Computed values

1. TiSiC2 (P-4m2, tetragonal): PBEsol (remark: without LO-TO splitting) top optical phonon 760 cm-1
2. CsCl-type TiRu: PET-OMAD-S (machine-learned potential) (remark: without LO-TO splitting) top optical phonon 215 cm-1
3. cubic strontium fluoride, at 12 GPa: PBEsol (remark: without LO-TO splitting) top optical phonon 345 cm-1; vs measured: SrF2 (fluorite, Fm-3m) at ambient pressure: highest zone-centre phonon 383 cm⁻¹ (300 K)
4. titanium zirconium carbide TiZrC2 (I41/amd, tetragonal): r2SCAN (remark: without LO-TO splitting) top optical phonon 614 cm-1
5. 3C-silicon carbide, +1% biaxial strain in the (001) plane: PBEsol (remark: without LO-TO splitting) top optical phonon 777 cm-1; vs measured: unstrained SiC (3C (zinc blende), F-43m): highest zone-centre phonon 797.5 cm⁻¹ (292 K, FTIR reflectance)
6. alpha-tin, +1% biaxial strain in the (001) plane: r2SCAN (remark: without LO-TO splitting) top optical phonon 186 cm-1; vs measured: Sn (diamond cubic (alpha-Sn), Fd-3m): highest zone-centre phonon 198 cm⁻¹ (film, 300 K, Raman spectroscopy)
7. InBN2 (P-4m2, tetragonal): PET-OMat-S (machine-learned potential) (remark: without LO-TO splitting) top optical phonon 869 cm-1
8. TaRuRhAl (P4mm): PBEsol (remark: without LO-TO splitting) top optical phonon 340 cm-1
9. molybdenum vanadium carbide MoVC2 (R-3m, rhombohedral): PET-OMAD-S (machine-learned potential) (remark: without LO-TO splitting) top optical phonon 704 cm-1
10. gallium aluminum phosphide GaAlP2 (P3m1, trigonal), at 2 GPa: PBEsol (remark: without LO-TO splitting) top optical phonon 448 cm-1
11. hcp magnesium: PBEsol (remark: without LO-TO splitting) top optical phonon 251 cm-1; vs measured: highest zone-centre phonon 7.23 THz (hcp, 290 K, Γ3+ mode, from force-constant fit to measured phonon data)
12. intermetallic WTaAl2 (P4/mmm, tetragonal): PBEsol (remark: without LO-TO splitting) top optical phonon 327 cm-1